With DFT-PBEsol, we obtain for MnCoPtNi (space group Pmmm) (-0.75% (100) biaxial strain) (remark: doubtful) a magnetization M of 1.08 μB/atom. Calculations on La2Zr2O7 (space group Fd-3m) with DFT-r2SCAN yield an a of 10.81 Å, a theoretical density of 6.015 g/cm³, a ⟨dNN⟩ of 2.170 Å, a shortest bond length from O to its first coordination sphere of 2.106 Å and a maximum first-shell O–neighbour separation r_max of 2.341 Å. Measurements on it find a = 10.786 Å (pyrochlore, single crystal, X-ray diffraction) and a density of 6 g/cm³ (pyrochlore, theoretical density from XRD lattice parameter, X-ray diffraction). With MACE-MPA-0 (machine-learned potential), we obtain for GaAl2AsSb2 (space group Imm2) (at 4.5 gigapascals) (remark: without LO-TO splitting) a highest-frequency Γ mode without LO–TO splitting of 355 cm-1. Calculations on Co3PdSi4 (space group R3) with DFT-PBE (remark: doubtful: it includes the strain energy of another functional's geometry) yield a ΔEf of -0.46 eV atom⁻¹. With PET-MAD-S 1.6 (machine-learned potential), we obtain for Cd2SeTe (space group R3m) a ΔEf of -0.66 eV atom⁻¹. Calculations on Zn4STe3 (space group Pmm2) with DFT-PBEsol yield a Debye temperature (elastic) of 244.6 K. Calculations on 3C-SiC (space group F-43m) (-3% biaxial strain in the (111) plane) with GFN1-xTB (tight binding) yield a hole effective mass mh* harmonically averaged over directions of 0.750 m_0, an E(ε) − E(0) of 32.89 meV atom⁻¹ and a mean biaxial stress (tension positive) of -16.27 GPa. Measurements on unstrained SiC (3C, F-43m) find a hole mass of 0.45 m_e. With DFT-PBE, we obtain for SnSi5Ge6 (space group Pm) (uniaxially strained by -1.6% along [100]) a calculated lowest direct bandgap of 0.366 eV. Calculations on FePtNi6 (space group P4/mmm) ([100]–[001] shear strain: +1.12%) with DFT-PBEsol yield a ⟨dNN⟩ of 2.458 Å, a shortest bond length from Ni to its first coordination sphere of 2.439 Å and a maximum first-shell Ni–neighbour separation r_max of 2.578 Å. Calculations on Sr4Bi2O (space group I4/mmm) with DFT-r2SCAN yield a lowest zone-centre optic mode frequency (negative when imaginary) of -42.36 cm-1. Calculations on AgSbTi2O6 (space group R3) (-0.75% (0001) biaxial strain) with DFT-PBE yield a CBM effective mass of 1.28 m_0. With WC, we obtain for hcp Ta (space group P63/mmc) (remark: doubtful: it includes the strain energy of another functional's geometry) an energy relative to the body-centred cubic (bcc) structure of 287.6 meV atom⁻¹. Calculations on Zn2SeS (space group P3m1) (P3m1 order with 12% unlike pairs) with HSE06@PBE yield a calculated Eg of 2.47 eV. Calculations on B2 NiGa (space group Pm-3m) with DFT-r2SCAN (remark: without LO-TO splitting) yield a highest-frequency Γ mode without LO–TO splitting of 214 cm-1. With DFT (LDA), we obtain for Ti2NbN3 (space group C2/m) (ordered C2/m structure with 44% unlike-atom pairs) an atomic volume of 9.5 Å^3/atom. With PBE+D3(BJ), we obtain for SrGa4 (space group I4/mmm) (remark: doubtful: it includes the strain energy of another functional's geometry) a ΔEf of -0.45 eV atom⁻¹. Calculations on NiAs-type PtSn (space group P63/mmc) with PET-OMAD-S (machine-learned potential) yield an atomic volume of 20.0 Å^3/atom. Measurements on it find a volume of 19.91 Å³/atom (diffraction). Calculations on Mg2GeO4 (space group P-3m1) (uniaxially strained by -0.8% along [11-20]) with DFT-r2SCAN yield an average Poisson strain of 0.191 %. With PET-OMAD-S (machine-learned potential), we obtain for AuZn3 (space group Pm-3m) a lowest zone-centre optic mode frequency (negative when imaginary) of 85.55 cm-1. Calculations on CdZnO2 (space group P-4m2) with r2SCAN+rVV10 yield an atomic volume of 13.7 Å^3/atom. Calculations on WMoO6 (space group P4mm) (-1.2% (001) biaxial strain) with DFT-PBE yield an εzz (z normal to the (001) plane) of 1.883 %. Calculations on Ag3In4Sn (space group Pm) with PET-OMat-S (machine-learned potential) yield a ΔEf of 0.01 eV atom⁻¹. With DFT-r2SCAN, we obtain for Ge2SiN4 (space group Cc) (-1% uniaxial strain along [010]) an a of 6.757 Å, a unit-cell edge length b of 9.352 Å, a c-axis lattice parameter of 5.788 Å, a theoretical density of 5.121 g/cm³, a ⟨dNN⟩ of 1.776 Å and a shortest bond length from N to its first coordination sphere of 1.736 Å. Calculations on cubic perovskite CsPbBr3 with PBE+D3(BJ) yield a modulus of rigidity (Hill average) of 9.23 GPa, a VRH-averaged elastic modulus E of 24.10 GPa, an elastic stiffness constant C11 of 50.08 GPa, an elastic stiffness constant C12 of 6.02 GPa and an elastic stiffness constant C44 of 4.68 GPa. Measurements on it find a C44 of 2.45 GPa (at 420 K, by inelastic neutron scattering, on a single crystal). Measurements on CsPbBr3 (Pnma) find a Young's modulus of 15.8 GPa. Calculations on Y2InN3 (space group I4/mmm) with DFT-PBE yield a ΔEf of -1.04 eV atom⁻¹. With PET-OMat-S (machine-learned potential), we obtain for Sc2CS (space group P3m1) an elastic stiffness constant C44 of 21.76 GPa, a VRH Poisson's ratio of 0.365, a longitudinal acoustic velocity (polycrystalline average) of 6.344 km s⁻¹, a S-wave velocity of the polycrystalline material of 2.921 km s⁻¹ and a Debye temperature (elastic) of 360.1 K. With DFT-r2SCAN, we obtain for TiTaAlC (space group P-3m1) (-1.5% (0001) biaxial strain) a D(E) averaged from about 0.2 eV below to about 0.2 eV above EF of 0.256 states/eV per atom. With DFT-r2SCAN, we obtain for In4Se3S (space group P3m1) a hole effective mass mh* harmonically averaged over directions of 0.219 m_0. With GFN1-xTB (tight binding), we obtain for HfSi3C4 (space group P3m1) an atomic volume of 12.5 Å^3/atom. With Tersoff (force field), we obtain for SiGe (space group Cm) (remark: without LO-TO splitting) a highest-frequency Γ mode without LO–TO splitting of 511 cm-1. Experimentally, Si0.5Ge0.5 (diamond-type random alloy, Fd-3m) has a highest zone-centre phonon of 490 cm⁻¹ (film, 300 K, Raman scattering). Calculations on BaAl4 (space group I4/mmm) with PET-MAD-S 1.6 (machine-learned potential) yield an atomic volume of 23.6 Å^3/atom. Calculations on GeSi3O8 (space group C2/m) with DFT-PBEsol yield a shortest bond length from Si to its first coordination sphere of 1.764 Å and a maximum first-shell Si–neighbour separation r_max of 1.846 Å.